Simulation summary

Compound & Symmetry & Functional & Remark & top zone-centre optical mode [cm⁻¹] & measured \\
\hline
CaAgCu$_2$F$_8$ & I$\bar{4}$, #82 & r²SCAN & has imaginary modes; without LO-TO splitting & 514 & - \\
KBaPS$_4$ & Pnma, #62 & r²SCAN+rVV10 & without LO-TO splitting & 585 & - \\
YHf$_2$F$_{11}$ & Ibam, #72 & r²SCAN & without LO-TO splitting & 676 & - \\
SbO(PO$_4$) & C2/c, #15 & r²SCAN & without LO-TO splitting & 1117 & - \\
Ca2BiGaO6 & P21/c & r²SCAN & without LO-TO splitting & 674 & - \\
Pt2Al3 & P-3m1 & r²SCAN & without LO-TO splitting & 358 & - \\
NiGa$_2$O$_4$ (nickel gallium oxide) & Imma, #74 & r²SCAN+U & has imaginary modes; without LO-TO splitting & 709 & - \\
YRh$_2$Si$_2$ & I4/mmm, #139 & r²SCAN & without LO-TO splitting & 443 & - \\
α-tellurium(IV) oxide & - & r²SCAN & without LO-TO splitting & 780 & highest zone-centre phonon = 786 cm⁻¹ (at 85 K, by Raman scattering, on a single crystal) \\
La$_3$Pd$_4$Ge$_4$ & Immm, #71 & r²SCAN & without LO-TO splitting & 226 & - \\
GdRu2B2 & Fddd & r²SCAN & without LO-TO splitting & 780 & - \\
Ba$_2$YFeO$_5$ & P2$_1$/c, #14 & r²SCAN+U & without LO-TO splitting & 702 & - \\
Ag3Mn(PO4)2 & P-1 & r²SCAN+U & without LO-TO splitting & 1087 & - \\
CdCl2-type NiCl2 & R-3m & r²SCAN+U+rVV10 & without LO-TO splitting & 283 & - \\
La$_3$MnGaS$_7$ & P6$_3$, #173 & r²SCAN & without LO-TO splitting & 380 & - \\
CaAg$_2$CoF$_6$ & P2$_1$/c, #14 & r²SCAN+U & without LO-TO splitting & 463 & - \\
WRu$_3$ & P$\bar{6}$m2, #187 & r²SCAN & without LO-TO splitting & 213 & - \\
Cs$_5$Nb$_2$S$_4$Cl$_9$ & Immm, #71 & r²SCAN+rVV10 & without LO-TO splitting & 600 & - \\
VSiO(PO$_4$)$_2$ & P4/ncc, #130 & r²SCAN+U & without LO-TO splitting & 1321 & - \\
CsAlF4 & P-62m & r²SCAN & without LO-TO splitting & 695 & - \\
Ba2W3O10 & C2/m & r²SCAN+U & without LO-TO splitting & 901 & - \\
NaSr$_3$TaO$_6$ & R$\bar{3}$c, #167 & r²SCAN & without LO-TO splitting & 724 & - \\
SrMoN$_3$ & P1, #1 & r²SCAN & without LO-TO splitting & 976 & - \\
MgCdGe$_2$As$_4$ & I$\bar{4}$, #82 & r²SCAN+rVV10 & without LO-TO splitting & 299 & - \\
AgCoCr$_4$Se$_8$ & F$\bar{4}$3m, #216 & r²SCAN & without LO-TO splitting & 277 & - \\
LiSi$_2$B & P4$_2$/nmc, #137 & r²SCAN & without LO-TO splitting & 698 & - \\
CaMo$_2$O$_4$ & Fd$\bar{3}$m, #227 & r²SCAN+U & without LO-TO splitting & 582 & - \\
La$_2$BiN & P4/nmm, #129 & r²SCAN+rVV10 & has imaginary modes; without LO-TO splitting & 479 & - \\
RbMgAuSe$_2$ & Cmme, #67 & r²SCAN+rVV10 & without LO-TO splitting & 340 & - \\
Sr2CuTeO6 & No. 87 & r²SCAN & without LO-TO splitting & 711 & highest zone-centre phonon = 750.6 cm⁻¹ (polycrystal, 295 K, Raman) \\
B2 AuZn & Pm-3m & r²SCAN & without LO-TO splitting & 136 & - \\
SrSi2-type barium silicide & - & r²SCAN & without LO-TO splitting & 351 & BaSi2 (orthorhombic, Pnma): highest zone-centre phonon = 486 cm⁻¹ (film, Raman microscopy) \\